Task: estimate the rev-vdW-DF2 result for molybdenum zirconium sulfide (Mo₄ZrS₁₀) [P3̄m1, no. 164].
Answer: volume 18.2 A^3/atom

Task: estimate the MACE-MPA-0 (machine-learned potential) result for TaNb3As4Se4 [C2] (at 2.5 GPa).
Answer: volume 18.5 A^3/atom

Q: What does r2SCAN give for Sc₂Al₃SiGe [P1̄, no. 2] ((001) plane strained biaxially by +4.5%)?
A: The distance from Ge to its farthest first-shell neighbor is 3.031 angstrom and the strain along the (001) plane normal is -2.139 %.

Q: What does LDA give for indium cobalt sulfide (InCoS₂) [R3̄m, no. 166] (fixed AuCoS₂ cell) (remark: doubtful: a control may not isolate what it is meant to, or may not be quite as described)?
A: The isotropic shear modulus μ (Hill approximation) is 36.94 GPa, the VRH-averaged elastic modulus E is 102.7 GPa and the elastic stiffness coefficient c44 is 15.92 GPa.

Task: estimate the HSE06 result for CuAg₃Hg₂Si₂S₈ [P1, no. 1].
Answer: calculated energy gap 1.68 eV

Task: estimate the PBEsol result for zirconium tantalum carbide (Zr₃TaC₄) [Pm3̄m, no. 221].
Answer: volume 12.2 A^3/atom

Q: What does CHGNet 0.3.0 (machine-learned potential) give for ScV2 [P6/mmm] (+3% biaxial strain in the (0001) plane)?
A: The energy relative to the unstrained structure is 17.38 meV/atom and the half-trace of the in-plane stress tensor (compression negative) is 4.132 GPa.

Q: What does rev-vdW-DF2 give for silver mercury sulfide (AgHgS) [Ima2, no. 46]?
A: The electron effective mass is 0.44 m_e.

Task: estimate the PBEsol result for ordered In₀.₂₅Al₀.₇₅As₀.₂₅P₀.₂₅Sb₀.₅ [I2₁2₁2₁, no. 24].
Answer: calculated direct band gap 0.936 eV

Q: What does r2SCAN give for ordered Sr₀.₅Ca₀.₅CuAs [P3̄m1, no. 164] (under uniaxial strain of -1.5% in the [0001] direction)?
A: The energy relative to the unstrained structure is 1.234 meV/atom and the uniaxial tensile stress (negative in compression) is -1.281 GPa.

Task: estimate the BEEF-vdW result for copper tin antimonide (CuSnSb₂) [I4̄2d, no. 122].
Answer: electronic density of states near the Fermi level (within about 0.2 eV) 0.563 states/eV per atom

In experiments on Ba2IrO4 (I4/mmm), the band gap is 0.11 eV (film, 295 K, optical absorption edge).
Task: estimate the PBEsol result for barium iridium oxide (Ba₂IrO₄) [I4/mmm, no. 139] ((001) plane strained biaxially by +1%).
Answer: calculated energy gap 0.00 eV

Q: What does r2SCAN give for Sr₂Ca₂Sb₂Se [I4/mmm, no. 139] (fixed Sr₂Ca₂Sb₂S cell)?
A: The hole conductivity effective mass (directional harmonic mean) is 0.412 m_e.

Task: estimate the r2SCAN result for yttrium cobalt gallium sulfide (Y₃CoGaS₇) [P6₃, no. 173] (ISPIN = 1).
Answer: relative energy (reference: run with ferromagnetic initial moments) 530.7 meV per Co atom

Q: What does LDA give for W₂MoSiC₄ [P3m1, no. 156] (P3m1 site ordering, fraction of unlike pairs = 20%)?
A: The electronic density of states near the Fermi level (within about 0.4 eV) is 0.525 states/eV per atom.

Task: estimate the PBEsol result for chromium iron germanide (Cr₃Fe₃Ge₂) [R32, no. 155] (fixed Cr₃Mo₃Ge₂ cell).
Answer: mean distance to the closest neighbouring atom 2.427 angstrom and average distance from the Fe site to its 14 nearest neighbors 2.766 angstrom

Q: What does optB88-vdW give for Nb₃Au intermetallic [Pm3̄n, no. 223] (uniaxial strain ∥ [001]: +1.5%, transverse dimensions constant)?
A: The electronic density of states near the Fermi level (within about 0.2 eV) is 1.482 states/eV per atom.

Q: What does r2SCAN give for Na₂SiAsP [Ima2, no. 46]?
A: The electron effective mass is 0.66 m_e.

Q: What does r2SCAN give for FePt₂Ni₃ intermetallic [Pmmm, no. 47] (at a pressure of 4 GPa)?
A: The volume is 12.3 A^3/atom.

Task: estimate the PBEsol result for barium silver bromide (BaAgBr₆) [R3̄m, no. 166].
Answer: formation energy from the elements -1.01 eV per atom

Q: What does LDA give for manganese titanium chloride (MnTiCl₆) [R3̄, no. 148]?
A: The net magnetization is 0.62 Bohr magnetons per atom.

Q: What does DD-RSH-CAM give for KC₂N₂I [C2/m, no. 12]?
A: The calculated energy gap is 7.81 eV.

Q: What does PBEsol give for W₂Mo₂NbCrC₆ [Cm, no. 8] ((001) plane strained biaxially by -1.2%)?
A: The electronic density of states near the Fermi level (within about 0.4 eV) is 0.347 states/eV per atom, the energy relative to the unstrained structure is 7.027 meV/atom and the half-trace of the in-plane stress tensor (compression negative) is -9.571 GPa.

Q: What does MS-B86bl give for SrSnZr2O6 [R3]?
A: The calculated energy gap is 3.23 eV.

Task: estimate the PBEsol result for hafnium iron arsenide (HfFeAs) [P6̄2m, no. 189] (remark: not the ground state).
Answer: bulk modulus B 171 GPa

Q: What does rMS-RPBEl give for Mn₂Fe₃Ga₃ intermetallic [Pmmm, no. 47]?
A: The net magnetization is 1.52 Bohr magnetons per atom.

When unstrained Ti2P2O9 (P-1) is measured, the volume is 14.88 Å³/atom (diffraction).
Q: What does r2SCAN give for Ti₂P₂O₉ [P2₁/c, no. 14] (under uniaxial strain of +0.8% in the [010] direction)?
A: The volume is 15.2 A^3/atom.

In experiments on PdF2 (P42/mnm), the formation enthalpy is -495 kJ/mol (at 298 K, by solution calorimetry).
Q: What does LDA give for rutile-type PdF₂ [P4₂/mnm, no. 136] (Pnnm before geometry optimization)?
A: The formation energy from the elements is -1.16 eV per atom.

Q: What does r2SCAN give for Cr₄CP₃ [C2, no. 5]?
A: The volume is 11.0 A^3/atom.

Q: What does N12 give for Ta7Zn6 [R-3m]?
A: The electronic density of states near the Fermi level (within about 0.4 eV) is 0.522 states/eV per atom.

Q: What does r2SCAN give for Fe₃SiO [Cmcm, no. 63]?
A: The electronic density of states near the Fermi level (within about 0.2 eV) is 0.592 states/eV per atom, the spin polarisation near the Fermi level is -41.33 % and the largest local spin magnetic moment μ_spin is 2.871 Bohr magnetons.

Q: What does MS0 give for ScTlSe₂O₈ [P3̄m1, no. 164]?
A: The electron effective mass is 0.63 m_e.